Calculated properties

MgFeP4O12 (C2/c) / r²SCAN+U / electron DOS mass mde: 30 m0 / CB effective density of states at room temperature: 4.1e+21 cm^-3 / E(next same-spin CB) − E(lowest CB): 0.12 eV / mdh*: 30 m0 / effective DOS Nv (T = 300 K): 4.2e+21 cm^-3 / valence-band separation Ev1 − Ev2 within the VBM spin channel: 1.42 eV
Co4Ga3Ge (P4/mmm) / r²SCAN / Co 3d partial density of states at the Fermi level per eV per Co atom: 0.47 / Ga 4s partial density of states at the Fermi level per eV per Ga atom: 0.025 / Ga 4p partial density of states at the Fermi level per eV per Ga atom: 0.12 / Ge 4s partial density of states at the Fermi level per eV per Ge atom: 0.085 / Ge 4p partial density of states at the Fermi level per eV per Ge atom: 0.14
Li4PtGaO6 (C2) / r²SCAN / μ0M: 0.11 T / spin polarisation at the Fermi level: -95 %
V4Ir5Zn (P4/mmm) / r²SCAN / volume dependence of the magnetic moment, ∂ln m/∂ln V: 4.93 / bulk modulus (K): 255 GPa
Sc2MgAl (P4/mmm) / r²SCAN / absorption cross section per unit volume of a small sphere in water from 400 to 700 nm: 23 μm²/μm³ / absorption cross section per unit volume of a small sphere in water from 700 to 1350 nm: 5.0 μm²/μm³
Ba2Sr5 (C2/c) / r²SCAN / bulk resistivity times mean free path along the axis where the product is largest: 183 ×10⁻¹⁶ Ω m²
NiSc6Se5 (C2/m) / r²SCAN / ε″ (interband, 0.5 eV): 25 / ε″ (interband, 0.75 eV): 18 / ε″ (interband, 1 eV): 17 / ε″ (interband, 1.25 eV): 15 / ε″ (interband, 1.5 eV): 11 / ε″ (interband, 2 eV): 6.3
Ni7Ge (Fm-3m) / r²SCAN / net magnetization: 0.47 Bohr magnetons per atom
Pd2Au3Bi2 (P-1) / r²SCAN / second-order elastic constant C24: 5.1 GPa / second-order elastic constant C25: 1.6 GPa / second-order elastic constant C26: -5.0 GPa / second-order elastic constant C34: 10.2 GPa / second-order elastic constant C35: 1.7 GPa / second-order elastic constant C36: -7.5 GPa
LaPd4Cu (P-6m2) / r²SCAN / heat of formation: -0.56 eV atom⁻¹
CaCrGe2O6 (P21/c) / r²SCAN+U / net magnetization: 0.00 Bohr magnetons per atom
Mg3AuZn2 (P4/mmm) / r²SCAN / gold 5d occupation number per atom: 9.8 / normalized first moment of the occupied Au 5d projected density of states about EF: -5.26 eV / zinc 3d occupation number per atom: 10 / normalized first moment of the occupied Zn 3d projected density of states about EF: -7.69 eV
Ba8PtGa2 (C2/m) / r²SCAN+rVV10 / Ba 5d partial density of states at the Fermi level per eV per Ba atom: 0.54 / Pt 5d partial density of states at the Fermi level per eV per Pt atom: 0.030 / Ga 4s partial density of states at the Fermi level per eV per Ga atom: 0.025 / Ga 4p partial density of states at the Fermi level per eV per Ga atom: 0.65
RbAlAs2O7 (P-1) / r²SCAN / volume: 13.9 Å³ per atom [measured: volume = 13.80 Å³/atom (diffraction)]
Sc3VC3 (Cmcm) / r²SCAN / net magnetization: 0.00 Bohr magnetons per atom
RbCeSiS4 (P21) / r²SCAN+rVV10 / electron effective mass: 42.00 m0